| formula | space group | system | measured | functional | remark | calculated electronic band gap [eV] |
|---|---|---|---|---|---|---|
| Y2InN3 | I4/mmm | - | - | PBE0@PBE | - | 2.60 |
| Sr2ZrSnO6 | P4/mcc | - | - | GGA-PBE | - | 3.17 |
| Ga8Se7S | P3m1 | - | - | HSE06@PBE | - | 1.50 |
| Mg1 O3 Zn2 | P-3m1 | at 9 GPa | Mg1 O3 Zn2 (alloy, P63mc): band gap = 3.99 eV (film, optical transmission) | GGA-PBE | - | 1.97 |
| Ge5SiN8 | Pm | -2% uniaxial strain along [001] | - | PBEsol+D3(BJ) | - | 2.27 |
| GaAl7 | Cmmm | -1% uniaxial strain along [010] | - | GGA-PBEsol | - | 0.00 |
| AuCuSn2 | R-3 | +2% biaxial strain in the (0001) plane | - | LDA | - | 0.00 |
| C2 Co3 Ni1 | Pm | - | - | LDA | - | 0.00 |
| C1 Ge1 Si2 | Cm | at 8 GPa | - | LAK | - | 0.00 |
| Ga2 N1 P1 | P3m1 | +1.5% biaxial strain in the (0001) plane | - | revPBE | - | 0.00 |
| Cd1 Hg1 S2 | P-4m2 | +6.75% shear strain between [110] and [001] | - | GGA-PBEsol | doubtful: the gap is so narrow that the bands may be crossed or inverted | 0.08 |
| Hg2 S6 Te1 Zn5 | R3m | - | - | HSE06 | - | 0.35 |